First-principles data

Task: estimate the r²SCAN result for La2Cr3Si [P63/mmc].
Answer: density 6.562 g/cm³, lattice constant a 5.419 Å, lattice constant c 9.192 Å and mean distance from the La site to its 16 nearest neighbours 3.295 Å

Q: What does GGA-PBEsol give for BSn3Zr5 [P63/mcm, No. 193] (under uniaxial strain of +0.5% in the [1-100] direction)?
A: The density of states within about 0.4 eV of the Fermi level is 0.589 states/eV per atom, the energy relative to the unstrained cell is 0.290 meV/atom and the uniaxial stress, positive in tension is 1.044 GPa.

Task: estimate the GGA-PBEsol result for Cs4K2PSb [P-6m2, No. 187] (under uniaxial strain of -1% in the [0001] direction).
Answer: calculated smallest direct gap 0.406 eV

Q: What does PET-OMat-S (machine-learned potential) give for MnRu3 [Pmmn, No. 59] (ε_biax = +2.4% in the (001) plane, all other strains zero)?
A: The energy relative to the unstrained cell is 24.05 meV/atom and the mean in-plane stress, positive in tension is 11.42 GPa.

Task: estimate the r²SCAN result for Li2PbMnCl6 [P-1] (spins parallel).
Answer: net magnetic moment 0.50 μB/atom

Q: What does HSE give for NiPdPt10 [C2/m, No. 12]?
A: The density of states within about 0.4 eV of the Fermi level is 0.656 states/eV per atom and the largest spin moment on one atom is 1.420 μB.

Q: What does PBEsol+DMFT give for MnFeCd [Pnma]?
A: The largest lasting moment of a d shell in the paramagnet is 3.322 μB and the largest instantaneous moment of a d shell is 3.507 μB.

Task: estimate the PBEsol+DMFT result for Al3Fe2Pt [P4/mmm, No. 123] (uniaxial [100] strain of +2%, laterally clamped).
Answer: largest lasting moment of a d shell in the paramagnet 0.441 μB, largest instantaneous moment of a d shell 1.693 μB and mass enhancement of the quasiparticles 1.536

Q: What does HSE give for CrTaTi [Imma, No. 74]?
A: The calculated band gap is 0.00 eV.

Q: What does LAK give for C3SiTaV [P3m1, No. 156] (under uniaxial strain of -0.5% in the [1-100] direction)?
A: The density of states within about 0.2 eV of the Fermi level is 0.415 states/eV per atom.

Task: estimate the r²SCAN result for Y2O2Te [I4/mmm] (-1% biaxial strain in the (110) plane).
Answer: strain normal to the (110) plane 0.525 %

Task: estimate the PBEsol+DMFT result for NbP2Sc [P4/mmm, No. 123].
Answer: largest lasting moment of a d shell in the paramagnet 0.177 μB, largest instantaneous moment of a d shell 1.750 μB and mass enhancement of the quasiparticles 1.103

Experiment gives BiO3Sc (C2) a volume of 13.73 Å³/atom (diffraction).
Q: What does WC give for BiO3Sc [C2/m, No. 12]?
A: The volume is 14.2 Å³/atom.

Task: estimate the v2-sregTM result for Ag3GaSr4 [Pmm2, No. 25].
Answer: density of states within about 0.2 eV of the Fermi level 0.676 states/eV per atom

Task: estimate the MACE-MPA-0 (machine-learned potential) result for Ni3Ti2 [Cmcm, No. 63] (uniaxial [100] strain of +3%, laterally clamped).
Answer: energy relative to the unstrained cell 6.706 meV/atom and uniaxial stress, positive in tension 5.347 GPa

Q: What does r²SCAN+D3(BJ) give for C10H10Br2CdN6O2 [P-1, No. 2] (remark: doubtful)?
A: The mean electron effective mass is 4.64 m_e.